Calculated properties

[HISS] Zr4NiZn3(1 1 0) surface (P4/mmm), 4.6-Å-thick slab: work function = 3.85 eV
[r²SCAN+D4] Cs2K2ZnSb2 (R-3m), neutral Sb-on-Zn antisite, 28-atom cell, from the pure elements: formation energy = 0.44 eV
[vdW-DF2] SrVSbO6 (Cm): computed band gap = 1.71 eV
[LDA] fct iron platinum: density of states within about 0.4 eV of the Fermi level = 0.936 states/eV per atom, spin polarisation near the Fermi level = -30.11 %, largest spin moment on one atom = 2.813 μB; vs observed: ordered moment = 2.8 μB (for Fe, by neutron diffraction, on a bulk sample)
[EAM (force field)] Ta7PbW8 (C2/m), distant pair: interaction energy of the pair (negative for attraction) = -0.102 eV
[r2SCAN] Cu2AsSe2S(0 1 0) surface (Cmc2_1), 11.0-Å-thick slab: work function = 5.60 eV
[r2SCAN] CoCu5Al(1 0 0) surface (I4mm), 3.9-Å-thick slab: mean distance to the nearest neighbour = 2.437 Å, distance between the film's outermost nuclei = 2.849 Å, shortest distance between two atoms = 2.119 Å
[BLYP] HfIrCoAl (I-4m2): density of states within about 0.4 eV of the Fermi level = 0.432 states/eV per atom, spin polarisation near the Fermi level = 28.37 %, largest spin moment on one atom = 0.932 μB